Task: estimate the vdW-DF3-opt2 result for PtZrHfS6 (P3m1).
Answer: cell volume per atom 20.9 Å^3/atom

Task: estimate the r²SCAN result for V5MnOs4 (P4/mmm).
Answer: cell volume per atom 13.2 Å^3/atom

Task: estimate the MACE-MPA-0 (machine-learned potential) result for CaHgPH (P63mc).
Answer: cell volume per atom 19.5 Å^3/atom

Task: estimate the SevenNet-0 (machine-learned potential) result for Cs2LiLuI6 (I4/mmm).
Answer: cell volume per atom 42.9 Å^3/atom

Q: What does PET-OMat-S (machine-learned potential) give for Ta2V2CrRh (P2/m)?
A: The cell volume per atom is 14.9 Å^3/atom.

Q: What does PET-OMAD-S (machine-learned potential) give for Hg7S2Te5 (R3m) (pressure: 1 GPa)?
A: The cell volume per atom is 31.2 Å^3/atom.

Task: estimate the PBEsol result for Cu2BeGeS4 (I-4) ((001) plane strained biaxially by -1%).
Answer: cell volume per atom 16.8 Å^3/atom

Task: estimate the MACE-MPA-0 (machine-learned potential) result for Cu3Ni3Co (I4mm).
Answer: cell volume per atom 11.4 Å^3/atom

Task: estimate the PBEsol result for Ni4In3Co (P4/mmm).
Answer: cell volume per atom 13.8 Å^3/atom

Task: estimate the PET-OMAD-S (machine-learned potential) result for Y3PSb2 (P-3m1).
Answer: cell volume per atom 26.2 Å^3/atom

Task: estimate the r²SCAN result for Mn8Cr (I4/mmm) (remark: doubtful: a missing or small moment may come from starting with too little spin, or none).
Answer: cell volume per atom 10.6 Å^3/atom

Q: What does rev-vdW-DF2 give for TiWS2Se2 (P-6m2) ((0001) plane strained biaxially by +2.4%)?
A: The cell volume per atom is 20.4 Å^3/atom.

Q: What does SevenNet-l3i5 (machine-learned potential) give for Ag2GeO3 (Cc)?
A: The cell volume per atom is 15.7 Å^3/atom.

Q: What does PET-OMat-S (machine-learned potential) give for Bi2Ti (Pnma)?
A: The cell volume per atom is 25.4 Å^3/atom.

Task: estimate the MACE-MPA-0 (machine-learned potential) result for SnAg6SO8 (I4_1/amd) ((110) plane strained biaxially by +2%).
Answer: cell volume per atom 15.6 Å^3/atom

Task: estimate the PET-OMAD-S (machine-learned potential) result for Ca2Al3Ga5 (Amm2).
Answer: cell volume per atom 20.1 Å^3/atom

Q: What does PBEsol give for TiCu2Se2Te (Imm2) ((001) plane strained biaxially by -3%)?
A: The cell volume per atom is 22.4 Å^3/atom.

Task: estimate the r2SCAN+D3(BJ) result for InNbS3 (P21/m) (+0.5% biaxial strain in the (100) plane).
Answer: cell volume per atom 19.7 Å^3/atom

Q: What does PET-MAD-S 1.6 (machine-learned potential) give for AuCdAlTe3 (Cm)?
A: The cell volume per atom is 31.7 Å^3/atom.

Q: What does HSE12 give for AlLaO3 (Imma)?
A: The cell volume per atom is 10.8 Å^3/atom.
Experiment gives AlLaO3 (Pm-3m) a volume of 11.08 Å³/atom (diffraction).

Task: estimate the PBEsol result for CV2 (P-3m1) ((11-20) plane strained biaxially by -2%).
Answer: cell volume per atom 10.3 Å^3/atom
In the lab, unstrained CV2 (Pbcn) shows a volume of 10.99 Å³/atom (diffraction).

Q: What does PBEsol give for MnZr2S4 (Fd-3m) (FM state)?
A: The cell volume per atom is 20.1 Å^3/atom.

Q: What does r²SCAN give for PtPdY3La2 (P-1) ((001) plane strained biaxially by -0.75%)?
A: The cell volume per atom is 28.3 Å^3/atom.

Q: What does SevenNet-0 (machine-learned potential) give for Ni2PtCoSi4 (Amm2) (Amm2 ordered phase, 60% dissimilar pairs) (remark: doubtful: it relaxed to a cell whose proportions differ from the given one's by over 8%)?
A: The cell volume per atom is 12.3 Å^3/atom.